Task: estimate the evGW0 result for β-SrHfS3.
Answer: theoretical Eg 2.82 eV

Task: estimate the HSE06 with spin-orbit coupling where it matters, at 300 K result for AgAl3P2S2 in Pmc21.
Answer: m*_DOS,h (HSE06) 1.50 m₀

Task: estimate the r2SCAN result for the (210) surface of titanium osmium oxide (Ti4Os2O) in Fd-3m.
Answer: surface energy σ 2.49 J m⁻²

Experimentally, BaO2 (I4/mmm) has a volume of 16.52 Å³/atom (diffraction).
Q: What does PBE0 give for tetragonal BaO2?
A: The volume is 16.5 Å³/atom.

Task: estimate the r2SCAN result for the Ba-Mn-Rh-Cu compound Ba4MnRh4Cu in P2/m.
Answer: density ρ 5.60 g cm⁻³, energy above the convex hull of competing phases 34 meV per atom, cohesive energy Ec 3.93 eV/atom and DOS(EF) 0.63 per eV per atom

Q: What does r²SCAN+rVV10 give for KSc2AsS2 in P-3m1?
A: The volume is 22.0 Å³/atom.

Task: estimate the r2SCAN result for the (30-31) surface of Ca-Ni-Rh compound CaNi2Rh3 in P6/mmm (treated as non-magnetic).
Answer: vacuum work function 4.15 eV

Task: estimate the r2SCAN result for the (211) surface of Mo5SiAs2 in I4/mcm.
Answer: surface energy σ 1.61 J m⁻²

Q: What does r2SCAN give for yttrium magnesium palladium oxide (Y2MgPdO6) in P21/c?
A: The ΔEf is -2.73 eV/atom.

Task: estimate the r2SCAN result for Rb2HfO2(O2) in C2/c (no spin).
Answer: theoretical Eg 4.03 eV

Task: estimate the HSE06 result for RuVO2F6 in P1.
Answer: theoretical Eg 2.41 eV

Q: What does r2SCAN give for the (001) surface of GdAg11GaAs3Se16 in Cm (remark: may be polar)?
A: The surface energy σ is 0.18 J m⁻².

Task: estimate the an estimate of Ce³⁺'s light (r²SCAN+U ΔSCF and a learned potential's force constants) result for Ba3GeO5 in I4/mcm.
Answer: predicted Stokes shift ΔS of the Ce³⁺ activator 0.46 eV and est. emission FWHM per band (Ce³⁺ doublet, 300 K) 272 meV

Task: estimate the r²SCAN+rVV10 result for La3Zn3As3N2 in P21/m.
Answer: modulus of rigidity (G) 31 GPa and tensile modulus 81 GPa

Task: estimate the r2SCAN result for DyRu2Ge2 in I4/mmm.
Answer: modulus of rigidity (G) 66 GPa and tensile modulus 173 GPa

Task: estimate the r2SCAN result for Ni2CuZn in P4/mmm (remark: the magnetic order is undecided).
Answer: maximum on-site magnetic moment 0.47 Bohr magnetons, saturation magnetisation μ_0M_s 0.00 T, modulus of the electron spin polarization P(EF) 0.00 % and lowest energy among non-FM spin configurations, referenced to FM -3 meV per magnetic atom

Task: estimate the HSE06 result for Rb15Ga(BF4)Br9Cl6 in R3m.
Answer: theoretical Eg 5.04 eV

Q: What does r2SCAN give for TiCu4Po4 in P-43m?
A: The modulus of rigidity (G) is 19 GPa and the tensile modulus is 50 GPa.

Task: estimate the r²SCANh result for ordered Ba0.25Sr0.75Te0.5Se0.5 in R-3m.
Answer: theoretical lowest direct bandgap 2.66 eV, density ρ 4.72 g cm⁻³ and energy above the convex hull of competing phases 46 meV per atom

Q: What does r2SCAN give for the V-Ni-Cu-Zn compound V3Ni9Cu3Zn in P21/m?
A: The volume is 11.1 Å³/atom.

Q: What does r2SCAN give for dysprosium ruthenium gallium silicide (Dy2Ru2GaSi3) in Amm2?
A: The ΔEf is -0.89 eV/atom.

Task: estimate the band alignment in G0W0 (on r²SCAN's bands) result for the (100) surface of Na4(BH4)3Br in I-42m.
Answer: ionisation energy of the most stable surface (G₀W₀) 9.06 eV and depth of the G0W0 conduction band minimum below the vacuum level at the most stable surface -0.25 eV

Q: What does HSE06 give for bismuth hafnium oxide (Bi12HfO20) in P1?
A: The theoretical Eg is 3.50 eV.

Task: estimate the r2SCAN result for the (010) surface of SrNd3Os4Si12 in Imm2.
Answer: surface energy σ 1.48 J m⁻²